Simulation summary

Task: estimate the v2-sregTM result for 3R-MoS2 (space group R3m).
Answer: hole mass (harmonic mean over directions) 0.796 m_e
Measurements on MoS2 (2H, P63/mmc) find a hole mass of 0.8 m_e (in the basal plane, 20 K, ARPES).

Task: estimate the DFT (LDA) result for rhombohedral BrNTi (space group #166) (+1.5% equibiaxial strain in (0001)).
Answer: hole mass (harmonic mean over directions) 0.902 m_e, energy relative to the unstrained cell 5.291 meV/atom and mean in-plane stress, positive in tension 3.521 GPa

Q: What does r2SCAN+D3(BJ) give for C9H4Cl3IO (space group P-1) (at 3 GPa)?
A: The hole mass (harmonic mean over directions) is 2.137 m_e.

Task: estimate the r2SCAN+rVV10 result for monoclinic CdLi₂Te₂ (space group #11) (at p = 0.5 GPa).
Answer: hole mass (harmonic mean over directions) 0.439 m_e

Q: What does r2SCAN+rVV10 give for trigonal Se₆Sn₂Zr (space group #164)?
A: The hole mass (harmonic mean over directions) is 0.661 m_e.

Task: estimate the DFT-r2SCAN result for CsLaSn2O6 (space group P4/mmm) (-0.5% uniaxial strain along [001]) (remark: doubtful).
Answer: hole mass (harmonic mean over directions) 2.155 m_e

Task: estimate the DFT-PBEsol result for rhombohedral FH₇Lu₈O₈ (space group #160) (at p = 5 GPa).
Answer: hole mass (harmonic mean over directions) 1.126 m_e

Q: What does WC give for chalcopyrite As₂GeMg (at p = 1 GPa)?
A: The hole mass (harmonic mean over directions) is 0.121 m_e.

Task: estimate the DFT-r2SCAN result for Cd5Pb2Se7 (space group R3m).
Answer: hole mass (harmonic mean over directions) 1.395 m_e

Task: estimate the DFT-PBEsol result for monoclinic HfO₆Y₂Zn (space group #12).
Answer: hole mass (harmonic mean over directions) 0.831 m_e

Q: What does DFT-PBEsol give for monoclinic O₉Si₄Sn (space group #5) (at p = 4.5 GPa)?
A: The hole mass (harmonic mean over directions) is 2.574 m_e.

Task: estimate the r2SCAN+rVV10 result for trigonal Sb₆SeTe₈ (space group #156) (remark: doubtful: the gap is so narrow that the bands may be inverted).
Answer: hole mass (harmonic mean over directions) 0.117 m_e

Q: What does vdW-DF3-opt2 give for Sc2VPO8 (space group I-4m2) (at 3 GPa)?
A: The hole mass (harmonic mean over directions) is 4.945 m_e.

Task: estimate the GLLB-SC result for monoclinic Se₅Te₃W₄ (space group #8) (remark: doubtful).
Answer: hole mass (harmonic mean over directions) 1.086 m_e

Q: What does DFT (LDA) give for tetragonal CdPbSe₂ (space group #122)?
A: The hole mass (harmonic mean over directions) is 0.716 m_e.

Q: What does DFT-PBEsol give for Y4Ag4Se3STe4 (space group Pm) (+1.8% shear strain between [001] and [010])?
A: The hole mass (harmonic mean over directions) is 0.643 m_e, the energy relative to the unstrained cell is 0.509 meV/atom and the shear stress is 0.347 GPa.

Task: estimate the DFT-PBEsol result for orthorhombic Ag₂HfRb₂Se₄ (space group #21) (remark: doubtful).
Answer: hole mass (harmonic mean over directions) 0.964 m_e

Q: What does DFT-r2SCAN give for cubic AlCs₂H₆Li (space group #225) (same cell size and shape as Rb₂LiAlH₆)?
A: The hole mass (harmonic mean over directions) is 0.777 m_e and the median energy of the optical transitions is 7.860 eV.

Q: What does DFT-PBEsol give for trigonal Pb₂SrTe₃ (space group #164)?
A: The hole mass (harmonic mean over directions) is 0.232 m_e, the shear modulus (Hill average) is 23.43 GPa, the Young's modulus (Hill average) is 59.14 GPa, the elastic constant C11 is 70.67 GPa and the elastic constant C12 is 19.59 GPa.

Task: estimate the mBEEF result for BaFeSO6 (space group P312) (remark: doubtful).
Answer: hole mass (harmonic mean over directions) 2.666 m_e

Q: What does GLLB-SC give for PdS2Br6 (space group P-1) (remark: doubtful)?
A: The hole mass (harmonic mean over directions) is 1.071 m_e.

Task: estimate the rVV10 result for C2H18CdN2O12S2 (space group P-1) (at 1.5 GPa) (remark: doubtful).
Answer: hole mass (harmonic mean over directions) 3.943 m_e

Task: estimate the MS-B86bl result for tetragonal C₅H₁₂O₄ (space group #82) (at p = 2 GPa).
Answer: hole mass (harmonic mean over directions) 2.811 m_e

Q: What does DFT-PBEsol give for tetragonal In₂S₈Zn₅ (space group #119) (+0.8% uniaxial strain parallel to [110])?
A: The hole mass (harmonic mean over directions) is 0.455 m_e, the energy relative to the unstrained cell is 0.167 meV/atom and the uniaxial stress, positive in tension is 0.363 GPa.

Task: estimate the DFT-PBEsol result for La4Ti3O12 (space group R-3) (-2% biaxial strain in the (11-20) plane).
Answer: hole mass (harmonic mean over directions) 1.120 m_e, energy relative to the unstrained cell 9.801 meV/atom and mean in-plane stress, positive in tension -6.440 GPa

Q: What does TASK give for trigonal HgSeTe₂Zn₂ (space group #156)?
A: The hole mass (harmonic mean over directions) is 0.237 m_e.

Task: estimate the DFT-PBEsol result for Cd2PbSe2Te (space group P3m1) (on the lattice of Cd2HgSe2Te).
Answer: hole mass (harmonic mean over directions) 0.436 m_e and median energy of the optical transitions 3.677 eV

Task: estimate the N12 result for Y3CuO6 (space group P-1) (remark: doubtful).
Answer: hole mass (harmonic mean over directions) 1.432 m_e

Q: What does DFT-PBEsol give for tetragonal AuC₂Cs (space group #131) (remark: doubtful)?
A: The hole mass (harmonic mean over directions) is 0.834 m_e.

Q: What does DFT-PBEsol give for trigonal CSi (space group #156) (+2% equibiaxial strain in (112̄0))?
A: The hole mass (harmonic mean over directions) is 0.598 m_e, the energy relative to the unstrained cell is 13.91 meV/atom and the mean in-plane stress, positive in tension is 10.46 GPa.
When unstrained CSi (6H, P63mc) is measured, the hole mass is 1 m_e (single overall value).

Q: What does DFT-PBEsol give for triclinic Ag₂S₃SeSiSr (space group #1)?
A: The hole mass (harmonic mean over directions) is 0.350 m_e.

Task: estimate the vdW-DF-cx result for rhombohedral HgMg₂Te₄Zn (space group #160).
Answer: hole mass (harmonic mean over directions) 0.221 m_e